DFT results

- CuAlTe2 (Pm), sheet, 2 layers: HISS theoretical band gap 2.15 eV; vs observed: bulk CuAlTe2 (chalcopyrite, I-42d): band gap 2.06 eV (300 K)
- tetragonal calcium tungsten oxide CaWO4 (I41/amd, #141), (100) surface, slab thickness = 11.0 Å: r2SCAN theoretical band gap 4.78 eV
- tetragonal SrYSe2F (P4/nmm, #129), (100) surface, slab thickness = 4.1 Å: HSE06 theoretical band gap 2.45 eV
- Au2CuSn3 (Cmcm), (110) surface, 8.3 Å film: HSE06 theoretical band gap 0.00 eV
- cubic NbW3 intermetallic (Fm-3m, #225): HSE06 theoretical band gap 0.00 eV
- trigonal Ni7PtSn8 intermetallic (P-3m1, #164): HSE06 theoretical band gap 0.00 eV
- monoclinic Pb6SeS2Br6 (C2/m, #12): r2SCANh theoretical band gap 2.25 eV
- monoclinic TlNbOBr4 (C2, #5): rev-vdW-DF2 theoretical band gap 1.04 eV
- tetragonal YRh2Ga2 intermetallic (P4/nmm, #129), (100) surface, slab thickness = 6.3 Å: r2SCAN+SOC theoretical band gap 0.00 eV
- hexagonal rubidium yttrium thallium sulfide RbY2TlS4 (P-6m2, #187): HSE06 theoretical band gap 2.85 eV
- monoclinic MgZn3SeTe3 (Cm, #8), (010) surface, slab thickness = 6.4 Å: HISS theoretical band gap 3.29 eV
- rhombohedral strontium mercury oxide SrHgO2 (R-3m, #166): vdW-DF-C09 theoretical band gap 2.10 eV
- tetragonal AgAl6 intermetallic (I4/mmm, #139), (001) surface, slab thickness = 13.7 Å: HSE06 theoretical band gap 0.00 eV
- IrCo4Al5 (P4/mmm), (110) surface, 6.1 Å film: HSE06 theoretical band gap 0.00 eV
- Ba2Pt6GeAs (R-3m), (11-20) surface, 6.7 Å film: HSEsol theoretical band gap 0.00 eV
- tetragonal vanadium nitride VN (I41md, #109): HSE06 theoretical band gap 0.39 eV; vs observed: VN (NaCl type, Fm-3m): band gap 0 eV (a metal, no gap)
- monoclinic GeBiGaTe4 (C2/m, #12), two-dimensional structure, 1L: vdW-DF2 theoretical band gap 0.00 eV
- Bi2Se2Te (R3m): GW (G0W0@PBEsol) theoretical band gap 0.63 eV; vs observed: Bi2Se2Te (alloy, R-3m): band gap 0.25 eV (ARPES at 10-80 K)
- ZrNi2Sn (P63/mmc), (11-20) surface, 10.6 Å film: HISS theoretical band gap 0.00 eV; vs observed: bulk ZrNi2Sn (Heusler, Fm-3m): band gap 0 eV (a metal, no gap)
- orthorhombic Hf8SbAs3 (Amm2, #38): PBEsol theoretical band gap 0.00 eV
- wurtzite-derived Mg2SbN3, (100) surface, slab thickness = 10.3 Å: HSE06 theoretical band gap 2.74 eV
- rhombohedral Eu2PI (R-3m, #166), (11-20) surface, slab thickness = 4.3 Å: HISS theoretical band gap 1.99 eV
- Zn2SiO4 (I-42d): HSE06 theoretical band gap 4.69 eV; vs observed: Zn2SiO4 (willemite, R-3): band gap 5.4 eV
- Sn7Si (P-4m2): HSE06 theoretical band gap 0.00 eV